Computed values

Crystal & Space group & System & Functional & Remark & Result & expt. \\
\hline
PdCo2Pt3Ni2 & P4mm, #99 & - & MACE-MPA-0 (machine-learned potential) & - & atomic volume 13.4 Å3/atom & - \\
PbCdSSe & P3m1, #156 & - & PBE & - & a 4.096 angstrom; lattice parameter c 7.011 angstrom; ρ_calc 7.021 g cm⁻³; mean distance to the closest neighbouring atom 2.865 angstrom & - \\
In2GaAlN4 & P3m1, #156 & biaxial ε_∥ = -0.5%, (0001) plane & HSE06@PBE & - & computed energy gap 1.50 eV & - \\
Ba3SrTa2O9 & P-3m1, #164 & (0001) biaxial strain, ε_∥ = -4.5%, ε_⊥ = 0 & LDA & doubtful & harmonic average of the effective mass of holes over crystal directions 1.354 m_0 & - \\
ZrTiN2 & P-6m2 & - & MACE-MPA-0 (machine-learned potential) & - & E_f -1.65 eV/atom & - \\
GeSi2O6 & C222, #21 & - & HSE06@PBE & - & computed energy gap 6.57 eV & - \\
SnSi2CGe2 & P3m1, #156 & P = 8 GPa & CHGNet 0.3.0 (machine-learned potential) & - & atomic volume 16.2 Å3/atom & - \\
Rb3CsCl3I & Pm-3m, #221 & uniaxial [110] strain of +2%, laterally clamped & SevenNet-l3i5 (machine-learned potential) & - & strain energy 0.829 meV/atom; longitudinal stress in uniaxial tension (+) or compression (−) 0.305 GPa & - \\
Zr2Br5Cl3 & P1, #1 & - & PBE+D2 & doubtful & CBM effective mass 3.38 m_0 & - \\
pyrite-type PdSe2 & - & P = 3 GPa & PET-MAD-S 1.6 (machine-learned potential) & - & atomic volume 19.7 Å3/atom & PdSe2 (Pbca) at ambient pressure: volume 21.20 Å³/atom (diffraction) \\
ZrTi6PtSi8 & Pm & at 7.5 GPa & r2SCAN & - & density of states within about 0.4 eV of the Fermi energy 0.457 states/eV per atom & - \\
TiTaNbRu3 & Pmm2, #25 & (001) biaxial strain, ε_∥ = -2.25%, ε_⊥ = 0 & PBEsol & - & mean distance to the closest neighbouring atom 2.615 angstrom; distance from tantalum to the closest atom in its first coordination shell 2.606 angstrom; distance from tantalum to the furthest atom in its first coordination sphere 3.266 angstrom & - \\
NbWTi2O8 & Pm, #6 & biaxial ε_∥ = -0.5%, (001) plane & PET-OMat-S (machine-learned potential) & - & strain energy 0.464 meV/atom; half-trace of the in-plane stress tensor (compression negative) -1.242 GPa & - \\
HfZrC2 & P4/mmm & on the lattice of HfTiC2 & r2SCAN+rVV10 & - & density of states within about 0.2 eV of the Fermi energy 0.119 states/eV per atom & - \\
CoPtGe2Si2 & R-3m, #166 & - & PBEsol & - & density of states within about 0.2 eV of the Fermi energy 0.232 states/eV per atom & - \\
Gd2SeP & R-3m & +0.5% biaxial strain in the (0001) plane & PBEsol & doubtful & density of states within about 0.2 eV of the Fermi energy 0.532 states/eV per atom & - \\